Calculations on LaW₂Si₂C (P4/mmm, no. 123) with r²SCAN yield a modulus of elasticity in shear of 122 GPa and a tensile modulus of 300 GPa.
With r²SCAN+rVV10, we obtain for a CsCu₂Sb(001) slab (C2/m, no. 12) a workfunction of 2.39 eV.
With PBEsol, we obtain for the (11-23) surface of Pt2ZrAl (P63/mmc) a surface formation energy of 2.26 J/m².
With HSE06, we obtain for BaY2O4 (Pnma) a calculated minimum direct band gap of 4.84 eV.
Calculations on TlSmS₂ (R3̄m, no. 166) with r²SCAN+rVV10 yield a minimum energy separation to the next conduction band for states near the CBM of 0.16 eV, an electron effective mass in the lightest direction of 0.59 m_0, an electron effective mass in the heaviest direction of 8.99 m_0, an energy separation between the CBM and the opposite-spin conduction band edge of 0.00 eV, an energy separation to the next conduction band at the CBM of 0.25 eV and a minimum energy spacing between the highest and second-highest valence bands near the band edge of 1.07 eV.
With r²SCAN, we obtain for Ca2Al2SiO7 (P21) a bulk elastic modulus of 109 GPa. When Ca2Al2SiO7 (alloy, P-421m) is measured, the bulk modulus is 106.1 GPa (synchrotron X-ray diffraction).
With r²SCAN, we obtain for Ti₂V₃B₂N₃ (Cmmm, no. 65) a mass per unit volume of 5.63 g/cm^3, an energy above the lowest-energy combination of other phases of 40 meV per atom, an atomisation energy per atom of 6.37 eV per atom and a density of states at the Fermi level of 0.41 per eV per atom.
With r²SCAN, we obtain for NbMoO₄ (Pbcn, no. 60) a cell volume per atom of 11.3 Å³ per atom.
Calculations on TiGeSe₃ (Fddd, no. 70) with r²SCAN+rVV10 yield a cell volume per atom of 23.1 Å³ per atom.
Calculations on GdMgAlO4 (Pmc21) with r²SCAN yield a mass per unit volume of 6.26 g/cm^3, an energy above the lowest-energy combination of other phases of 134 meV per atom and an atomisation energy per atom of 6.23 eV per atom.
With HSE06, we obtain for a neutral O vacancy in CdAs2O6 (P-31m) a change in net magnetic moment per vacancy of 0.00 μ_B.
With r²SCAN, we obtain for La₈YRu₂₇Si₁₇C (Amm2, no. 38) (spin-restricted) a mass per unit volume of 8.29 g/cm^3, an atomisation energy per atom of 6.06 eV per atom and a density of states at the Fermi level of 0.449 per eV per atom.
With HSE06, we obtain for ThP₂O₇ (P2₁, no. 4) a calculated electronic band gap of 7.32 eV.
Calculations on La2ThScNi4 (Pm) with r²SCAN yield a modulus of elasticity in shear of 19 GPa and a tensile modulus of 54 GPa.
Calculations on L10 PtHg with r²SCAN-L yield a net spin moment of 0.00 μ_B/atom.
Calculations on PdGeTe₃ (R3̄m, no. 166) with r²SCAN+rVV10 yield a net spin moment of 0.00 μ_B/atom.